B2 GaIr; DFT-r2SCAN; formation energy from the elements: -0.4 eV per atom [measured: formation enthalpy -0.449 eV per atom (give or take 0.019, by direct synthesis calorimetry)]
NbIr5Sn2 in I4/mmm; DFT-r2SCAN; formation energy from the elements: -0.2 eV per atom